Task: estimate the r2SCAN result for CsIrS2 (space group P63/mmc).
Answer: volume per atom 22 A^3/atom

Task: estimate the PET-MAD-S 1.6 (machine-learned potential) result for ordered LaIn0.25Ga0.75 (space group R-3m, rhombohedral).
Answer: volume per atom 28 A^3/atom

Q: What does r2SCAN give for InGa3Al4N2P6 (space group Cm)?
A: The volume per atom is 19 A^3/atom.

Task: estimate the r2SCAN+rVV10 result for LaY5Al4 (space group P4/mmm).
Answer: volume per atom 26 A^3/atom

Task: estimate the r2SCAN result for Ni2AuIn4 (space group R-3m, rhombohedral).
Answer: volume per atom 20 A^3/atom

Q: What does PET-OMat-S (machine-learned potential) give for Fe12GaGe3 (space group Imm2, orthorhombic)?
A: The volume per atom is 12 A^3/atom.

Task: estimate the PBEsol result for Sr2MgV2O8 (space group R-3m, rhombohedral).
Answer: volume per atom 13 A^3/atom

Q: What does HSE06 give for ordered In0.6Al0.4P0.8Sb0.2 (space group R3m, rhombohedral)?
A: The volume per atom is 25 A^3/atom.

Q: What does MACE-MPA-0 (machine-learned potential) give for ordered Ta0.5Nb0.5N (space group P-6m2, hexagonal)?
A: The volume per atom is 11 A^3/atom.

Q: What does PBEsol give for NbCo2Al3 (space group P4/mmm, tetragonal)?
A: The volume per atom is 13 A^3/atom.

Q: What does MACE-MPA-0 (machine-learned potential) give for CoPtNi3 (space group I4mm, tetragonal)?
A: The volume per atom is 12 A^3/atom.

Task: estimate the r2SCAN result for Ga2AlSb3 (space group Cmc2_1, orthorhombic).
Answer: volume per atom 29 A^3/atom

Task: estimate the PBEsol result for Y5RhAu4 (space group P4/mmm, tetragonal).
Answer: volume per atom 22 A^3/atom

Q: What does MACE-MPA-0 (machine-learned potential) give for CaZnO2 (space group Pnma, orthorhombic)?
A: The volume per atom is 12 A^3/atom.

Task: estimate the OFR2 result for InGa3As2P2 (space group Pmm2).
Answer: volume per atom 22 A^3/atom

Task: estimate the SevenNet-l3i5 (machine-learned potential) result for ZrCoCu2 (space group Fmmm, orthorhombic).
Answer: volume per atom 14 A^3/atom

Task: estimate the r2SCAN result for Pt4Pd5Zn (space group Pmmm, orthorhombic).
Answer: volume per atom 15 A^3/atom

Task: estimate the PBEsol result for Pt2Pd7 (space group P-31m, trigonal).
Answer: volume per atom 15 A^3/atom

Q: What does r2SCAN-L give for Ag3Sn (space group P6_3/mmc, hexagonal)?
A: The volume per atom is 19 A^3/atom.
In experiments on Ag3Sn (Pmmn), the volume is 18.49 Å³/atom (diffraction).

Task: estimate the MACE-MPA-0 (machine-learned potential) result for Fe2Ir2Mn2AlGa (space group P-4m2).
Answer: volume per atom 14 A^3/atom

Task: estimate the BEEF-vdW result for YNi4SnAl2 (space group C2/m, monoclinic).
Answer: volume per atom 16 A^3/atom

Task: estimate the PET-OMat-S (machine-learned potential) result for NbMoCo5Pt (space group P1, triclinic).
Answer: volume per atom 12 A^3/atom

Q: What does r2SCAN give for Ba2In2O5 (space group C2/m, monoclinic)?
A: The volume per atom is 17 A^3/atom.
In experiments on Ba2In2O5 (Ima2), the volume is 16.97 Å³/atom (diffraction).

Q: What does PET-OMat-S (machine-learned potential) give for Lu2Cr2CSi2 (space group Fmmm, orthorhombic)?
A: The volume per atom is 15 A^3/atom.

Task: estimate the r2SCAN+D3(BJ) result for alpha-UO3 (space group P-3m1).
Answer: volume per atom 13 A^3/atom
Experimentally, UO3 (Pm-3m) has a volume of 18.06 Å³/atom (diffraction).

Task: estimate the PBEsol result for Ag3BiSe4 (space group P-43m, cubic).
Answer: volume per atom 27 A^3/atom

Task: estimate the PBEsol result for PbGeSi7C (space group Pm).
Answer: volume per atom 20 A^3/atom

Task: estimate the PET-MAD-S 1.6+D3(BJ) (machine-learned potential) result for FrAgSnCl2F4 (space group C2, monoclinic).
Answer: volume per atom 25 A^3/atom

Task: estimate the PET-MAD-S 1.6+D3(BJ) (machine-learned potential) result for Hf2Ti2SnS10 (space group C2/m).
Answer: volume per atom 21 A^3/atom

Task: estimate the PET-OMat-S (machine-learned potential) result for BaAu2Sn2 (space group P4/nmm).
Answer: volume per atom 27 A^3/atom
When it is measured, the volume is 25.76 Å³/atom (273 K, diffraction).

Q: What does PET-MAD-S 1.6 (machine-learned potential) give for Ra2IBr7 (space group P1)?
A: The volume per atom is 37 A^3/atom.

Task: estimate the HSE06 result for TiNi6Ga (space group P4/mmm, tetragonal).
Answer: volume per atom 11 A^3/atom